First-principles data

- GaAl2N3 (P31m), (10-10) surface, 9.4 Å thick layer: sX-LDA calculated smallest direct gap 3.385 eV; vs lab value: GaAl2N3 (alloy, P63mc): band gap 4.87 eV (film, optical transmittance and reflectance)
- K3H2F (P-3m1): HSE06 volume 21.4 Å³/atom
- Cs2BeO2 (C2/m), (010) surface, 8.8 Å film: HSEsol electron affinity 0.91 eV
- Ta3W2Ru (P4/mmm), (110) surface, 6.8 Å thick layer: vdW-DF2 (remark: doubtful: it includes the strain energy of another functional's geometry) surface energy 2.41 J/m2
- K6H4ClF (C2/m): vdW-DF3-opt1 formation energy -1.03 eV/atom
- Zr2O (P-31m), neutral zirconium monovacancy (V(Zr)), 27-atom supercell, Zr-rich conditions: PBEsol formation energy 3.16 eV
- MgV2O4 (I41/amd), Al substituting for Mg, 1 in 4: r2SCAN+D3(BJ)-ATM (remark: not the ground state) density of states within about 0.4 eV of the Fermi level 0.386 states/eV per atom, spin polarisation near the Fermi level 99.84 %, net spin moment of the cell 17 μB, largest spin moment on one atom 1.732 μB
- NaC4N3 (P-1), boron substituting for carbon (B(C)) (site 2 of 4), dopant: B, 3.12%: GW (G0W0@r2SCAN) calculated widest gap near the Fermi level 4.160 eV, calculated gap between filled and empty levels 2.679 eV
- YGaAl6N8 (P-42m), barium substituting for yttrium (Ba(Y)), substitution level 1/4: LDA net spin moment of the cell 1.001 μB, largest spin moment on one atom 0.119 μB
- ordered Cd0.5Zn0.5Se0.75Te0.25 (R3m): PBEsol volume 26.6 Å³/atom
- ZrB2 (P-3m1), sodium substituting for zirconium (Na(Zr)), substitution level 1/18: PBEsol density of states within about 0.4 eV of the Fermi level 0.115 states/eV per atom
- Hg3ZnS2Se2 (Pmm2): r2SCAN lattice constant a 4.143 Å, lattice constant b 8.404 Å, lattice constant c 5.950 Å